Computed values

## Nb2Co in I4/mcm
r²SCAN results
density: 8.80 g/cm³
energy above competing phases: -9 meV/atom
cohesive energy: 5.96 eV/atom
states at Fermi level: 0.83 per eV per atom

## Na3AlF6 in P21/c
AFQMC on the volume (with the RPA's size correction) results
volume by AFQMC: 11.64 Å³ per atom
correction by AFQMC to the volume: 3.5 %
bulk modulus by AFQMC: 51 GPa
measured: volume = 11.74 Å³/atom (diffraction)

## Ti5CO2N2 in C2/m
r²SCAN results
density: 5.31 g/cm³
energy above competing phases: 25 meV/atom
cohesive energy: 6.73 eV/atom
states at Fermi level: 0.43 per eV per atom

## RbSrI3 in Cmcm
r²SCAN results
shear modulus: 6 GPa
Young's modulus: 16 GPa

## K-struvite (KMgPO4·6H2O)
the RPA on the volume (on r2SCAN's orbitals) results
volume by the RPA: 9.35 Å³ per atom
measured: volume = 9.47 Å³/atom (diffraction)

## TaCu3 in P4/mmm, (103) facet
r²SCAN results
surface energy: 2.05 J/m2

## TiWB2 in Amm2
ab initio molecular dynamics (r2SCAN, at a learned potential's melting point) results
remark: with its light atoms made heavier
mean diffusion coefficient of the melt's atoms at the calculated melting point, by ab initio dynamics: 2.6 10⁻⁵ cm²/s

## olivine-type Mg2SiS4
r²SCAN results
magnetic moment: 0.00 μB/atom

## Sr2CaTi3O9 in P4/mmm
r²SCAN results
calculated band gap: 2.27 eV

## Gd3NSe3 in Pnma
r2SCAN+rVV10 results
volume: 23.6 Å³/atom

## Se in R-3
r2SCAN+rVV10 results
shear modulus: 10 GPa
Young's modulus: 25 GPa
measured: Se (P3121): shear modulus = 9 GPa; Se (amorphous): Young's modulus = 10 GPa

## ordered ZnSe0.75S0.25 in I-42m
r²SCAN results
volume: 21.9 Å³/atom

## Ra8Bi4O17 in Cm
G0W0@r2SCAN results
least direct gap by G0W0 from r2SCAN: 2.33 eV
excess of the least direct gap over the band gap by G0W0 from r2SCAN: 0.06 eV

## MnCo2Ga4 in R-3m
r²SCAN results
shear modulus: 69 GPa
Young's modulus: 179 GPa

## CaCo2B2 in I4/mmm
r²SCAN results
magnetic moment: 0.00 μB/atom

## Co5Ni in P-62m
PBEsol+DMFT at 600 K with a fixed double counting results
magnetic ions' share of the states at the poorer edge of the gap by DMFT, taken as 0 if there is no gap or a wide band sets it: 0.00 %
mean lasting moment of the Co atoms by DMFT: 0.76 μB

## Ti2Ge in P-62m
r²SCAN results
bulk modulus: 141 GPa

## NiO(OH) in Cm
r2SCAN+U+rVV10 results
formation energy: -0.99 eV/atom
measured: NiO(OH) (phase not stated): formation enthalpy = -391.2 kJ/mol (298 K)

## TiMnH4 in P4/mmm
r²SCAN results
shear modulus: 57 GPa
Young's modulus: 141 GPa

## LuCu6O8 in Fm-3m
r2SCAN+U results
remark: the magnetic order is undecided
largest atomic moment: 0.63 μB
magnetisation: 0.06 T
lead of parallel spins over the best other order: -32 meV per magnetic atom

## elpasolite K2LiInF6
r²SCAN results
volume: 13.8 Å³/atom

## CuBe2GaTe4 in I-4
HSE06+D3 results
magnetic moment: 0.00 μB/atom

## AlPS4 in P-42c
r2SCAN+rVV10 results
formation energy: -0.69 eV/atom

## CaBe2P2 in P-3m1
AFQMC on cohesion (with the RPA's size correction) results
cohesive energy by AFQMC: 4.05 eV per atom
share of the cohesive energy that comes from correlation: 36 %